Computed values

Calculations on YMgPd (space group P-62m) (no spin) with r2SCAN yield a formation enthalpy of -0.69 eV per atom.

Calculations on Lu₂Rh₁₇ (space group #166) with r2SCAN yield a volume of 15.5 Å^3/atom.

With PBE, we obtain for Y₂Cu₅Be₁₂ (space group #8) a modulus of elasticity in shear of 79 GPa and a Young's modulus of 192 GPa.

Calculations on Rb2AlS2I (space group Cmmm) with HSEsol yield a formation enthalpy of -1.47 eV per atom.

Calculations on CaUIr2Ge6 (space group P4mm) with PBE yield a maximum magnetic moment on an individual atom of 2.38 μB, a volume magnetization μ_0M of 0.00 T, a magnitude of the spin polarization at the Fermi level of 0.0 % and an energy advantage of parallel spin alignment over the best alternative arrangement of -20 meV per magnetic atom.

With r2SCAN, we obtain for Na3VO4 (space group Pmn21) a calculated density of 2.60 g/cm^3, a ΔE vs. competing phases of -101 meV atom⁻¹ and a cohesive energy of the solid of 4.75 eV per atom. Experiment gives Na3VO4 (cubic) a density of 2.722 g/cm³.

Calculations on Y3Co2B2N3 (space group I4/mmm) with r2SCAN yield a volume of 11.9 Å^3/atom.

With r2SCAN, we obtain for Li4RhOsO6 (space group C2) a calculated minimum vertical gap between the valence and conduction bands of 1.24 eV.

Calculations on Fe₂MnGa (space group #166) with r2SCAN yield a formation enthalpy of -0.07 eV per atom.

Calculations on Cs₂HfO₃ (space group #63) with r2SCAN+rVV10 yield a calculated density of 6.48 g/cm^3, a ΔE vs. competing phases of -82 meV atom⁻¹ and a cohesive energy of the solid of 5.56 eV per atom.

Calculations on potassium metazirconate (space group #12) with r2SCAN yield a calculated density of 3.89 g/cm^3, a ΔE vs. competing phases of -28 meV atom⁻¹ and a cohesive energy of the solid of 5.34 eV per atom. In the lab, K2ZrO3 (Pnma) shows a density of 3.3 g/cm³ (single crystal, X-ray density, X-ray diffraction).

With r2SCAN+U, we obtain for MnNbSbO₆ (space group #102) a magnetization M of 0.00 μB per atom.

With r2SCAN+rVV10, we obtain for CsAgHfTe₃ (space group #11) a modulus of elasticity in shear of 13 GPa and a Young's modulus of 34 GPa.

Calculations on ThIrIn (space group #62) with r2SCAN yield a volume of 22.7 Å^3/atom.

Calculations on RbPd₂Tl (space group #166) with r2SCAN yield a volume of 29.3 Å^3/atom.

Calculations on MnWO5 (space group P-1) with derived from a Pourbaix diagram (r2SCAN+rVV10, with tabulated energies of ions and oxides) yield a max. ΔG_pbx per Mn atom (pH 0, 1.23 to 1.8 V) of 1.07 eV.

With LAK, we obtain for SrMgZnP₂ (space group #156) a magnetization M of 0.00 μB per atom.

With r2SCAN, we obtain for K₃TiPt₄ (space group #217) a formation enthalpy of 0.17 eV per atom.

Calculations on Cu₃TeS₃Cl (space group #160) with r2SCAN+rVV10 yield a calculated band gap of 0.94 eV.

Calculations on MnCl2 (space group C2/m) with PBE yield a volume of 22.7 Å^3/atom.

Calculations on Pr₁₀Si₆O₂₂(CN)N₃ (space group #143) with r2SCAN (remark: 4f moments left out) yield a magnetization M of 0.00 μB per atom.

Calculations on SrCaF₄ (space group #166) (gap: HSE06, wavelength: 589, thickness: 500) with r2SCAN with independent particles and HSE06's gap, at 589 nm yield a n at 589 nm (for ħω < direct E_g) of 1.47 and a birefringence at 589 nm (if below the direct band gap) of 0.002.

Calculations on LaCoAlCmO₆ (space group #4) with r2SCAN+U yield a formation enthalpy of -3.05 eV per atom.

With r2SCAN, we obtain for La₃MnO (space group #221) a calculated density of 6.21 g/cm^3, a ΔE vs. competing phases of 39 meV atom⁻¹, a cohesive energy of the solid of 4.77 eV per atom and a DOS at the Fermi level of 0.75 per eV per atom.